- LaNi12B6 (space group Cmc2_1): optB88-vdW cell parameter a 9.620 Å, b lattice parameter 7.418 Å, lattice constant c 11.103 Å; vs experiment: a = 9.598, b = 7.414, c = 11.075 Å (diffraction, on the paper's own axes)
- C15 GdAl2: GGA-PBEsol cell parameter a 7.831 Å; vs experiment: a = 7.902 Å (MgCu2 type, X-ray diffraction)